With HSEsol, we obtain for InHSe (P-1, No. 2) a calculated electronic band gap of 2.07 eV. With DFT (r2SCAN), we obtain for Fe3Pt12Al (P4/mmm, No. 123) (remark: not the ground state) a calculated electronic band gap of 0.00 eV. Calculations on W4Cr9 (R-3m) (-0.8% biaxial strain in the (0001) plane) with hybrid DFT (HSE06) yield a calculated electronic band gap of 0.00 eV. With PBE0, we obtain for Ga4Al3Sb2As5 (Imm2, No. 44) a calculated electronic band gap of 1.78 eV. With DFT (PBEsol), we obtain for Pd5SnPb (P4/mmm) (on the lattice of Pd5SnGe) a calculated electronic band gap of 0.00 eV. Calculations on La2Au4Zn2AlGa (C222) (+5.4% shear strain between [100] and [010]) with HSEsol yield a calculated electronic band gap of 0.00 eV. With hybrid DFT (HSE06), we obtain for bcc V (+2% biaxial strain in the (111) plane) a calculated electronic band gap of 0.00 eV. Experimentally, unstrained V (Im-3m) has a band gap of 0 eV (a metal, no gap). Calculations on MgTe (R-3m, No. 166) with HSE06+D3(BJ) yield a calculated electronic band gap of 2.48 eV. Measurements on MgTe (F-43m) find a band gap of 3.6 eV. With DFT (r2SCAN), we obtain for RuNi2Pt2Pd (I4mm, No. 107) a calculated electronic band gap of 0.00 eV. With hybrid DFT (HSE06), we obtain for MgZnC (P-43m, No. 215) a calculated electronic band gap of 1.80 eV. With HSE03, we obtain for RuPdSi4 (R-3m) a calculated electronic band gap of 0.00 eV. Calculations on PdIn (Pm-3m) (+1.2% biaxial strain in the (110) plane) with hybrid DFT (HSE06) yield a calculated electronic band gap of 0.00 eV. As measured, unstrained PdIn (B2, Pm-3m) has a band gap of 0 eV (a metal, no gap).